First-principles data

In3GaAlAs5 (R3m), (11-20) surface, 6.3 Å film by DFT (PBE) (remark: doubtful: it includes the strain energy of another functional's geometry) → surface energy 0.54 J/m²
Ru2TiTa (P4/mmm) by r2SCAN meta-GGA → theoretical band gap 0.00 eV
Co2AgLiO4(010) surface (C2/m), film thickness 5.7 Å by DFT (PBE) (remark: doubtful: it includes the strain energy of another functional's geometry) → surface energy 1.15 J/m²
TaAlCSi(11-20) surface (R3m), film thickness 9.2 Å by PET-OMat-S (machine-learned potential) → surface energy 1.70 J/m²
Ruddlesden–Popper TiLaKO4(100) surface, film thickness 7.6 Å by DFT-LDA → ionization energy 4.88 eV
GaS (R-3m), sheet, 3 layers by PBE+D3(BJ) → theoretical smallest direct gap 1.867 eV; vs expt.: GaS (3-layer polytype, R-3m): band gap = 2.55 eV (film, room-temperature photoluminescence)
sulvanite-type TaCu3S4 (P-43m), Cu-site Zn, with 16.7% zinc by DFT (PBEsol) (remark: doubtful) → mean distance from the doped site to its 4 nearest neighbours 2.391 Å
MoHfN2 (P-6) by PET-OMat-S (machine-learned potential) → elastic constant C44 147.1 GPa, Poisson's ratio (Hill average) 0.289
Cd3S2Se(11-20) surface (P3m1), film thickness 6.4 Å by DFT-LDA → electron affinity 4.54 eV
CuSnO2 (P4mm) by MACE-MPA-0 (machine-learned potential) (remark: doubtful: it includes the strain energy of another functional's geometry) → formation energy -0.95 eV per atom
δ-GaSe (P63mc) by PBEsol+D3(BJ) → volume 23.2 Å³ per atom; vs expt.: volume = 24.41 Å³/atom (diffraction)
Mo3RbTe3 (P63/m) by DFT (PBEsol) → lattice constant a 9.826 Å, lattice constant c 4.570 Å; vs expt.: a = 9.76, c = 4.6 Å
LiSr2ReO6 (I4/m), (100) surface, 5.5 Å film by DFT (PBEsol) → surface energy 1.01 J/m²
CsRbO6Cl2 (R3m), Se substituting for Cl (site 2 of 2), 1 in 6 by DFT (PBE) → lattice constant a 6.280 Å, lattice constant c 18.84 Å, mean distance from the doped site to its 3 nearest neighbours 1.685 Å, change in volume per atom 1.409 %
Sc2YN3(001) surface (Immm), film thickness 9.8 Å by r2SCAN meta-GGA → surface energy 3.04 J/m²
NbRu2Al (Fm-3m), (110) surface, 6.6 Å film by PW91 (remark: doubtful: it includes the strain energy of another functional's geometry) → surface energy 2.47 J/m²
Sn2CGe(11-20) surface (R3m), film thickness 6.0 Å by DFT (PBE) → surface energy 0.29 J/m²
Hf2TiC2N (I4mm), neutral vacancy on the Hf sublattice (next to 5 C and 1 N), 30-atom cell, chemical potentials of the pure elements by MACE-MPA-0 (machine-learned potential) → formation energy 6.65 eV
TiZrO4 (P21212) by revPBE → theoretical smallest direct gap 2.583 eV; vs expt.: TiZrO4 (alloy, Pbcn): band gap = 3.65 eV (diffuse reflectance at room temperature)
rock-salt MgO(001) surface, film thickness 8.4 Å by SCAN → ionization energy 5.50 eV; vs expt.: MgO (Fm-3m): ionisation energy = 6.7 eV (MIES)
Nb2W2SSe7 (P3m1), neutral W-on-Nb antisite (site 1 of 2), 48-atom cell by PBE+D3(BJ) → density of states within about 0.4 eV of the Fermi level 0.349 states/eV per atom
Pb5Se3Te2 (C2/m), (100) surface, 12.7 Å film by rSCAN → ionization energy 5.01 eV
PbPd2Y2 (P4/mbm) by DFT-LDA (remark: doubtful) → density of states within about 0.2 eV of the Fermi level 0.560 states/eV per atom
Cd5HgSe5Te (P3m1), Ag substituting for Cd (site 4 of 5), 1 in 15 by DFT (PBE) → theoretical gap between filled and empty levels 0.000 eV